Simulation summary

According to DFT-r2SCAN, ordered Mg$_{0.4}$Zn$_{0.6}$O in Imm2, No. 44 has a lattice parameter along the a axis of 3.226 angstrom, a unit-cell parameter b of 16.07 angstrom, a c-axis lattice parameter of 4.554 angstrom, a ρ of 4.566 g cm⁻³ and an average nearest-neighbor distance of 1.967 angstrom.
At the rMS-RPBEl level, GaLa$_3$Zn$_2$ in P4/mmm, No. 123 shows a density of states N(E) averaged over approximately E$_F$ ± 0.2 eV of 1.072 states/eV per atom.
According to DFT (LDA), Fe2As2O7 in C2/m has a density of states N(E) averaged over approximately E$_F$ ± 0.4 eV of 0.499 states/eV per atom, a spin polarization around the Fermi energy of -96.80 % and a largest atomic spin magnetic moment of 3.355 μB.
According to DFT-PBEsol, zinc-blende AlSb has a volume per atom of 29.1 Å³ per atom. In experiments on it, the volume is 28.86 Å³/atom (diffraction).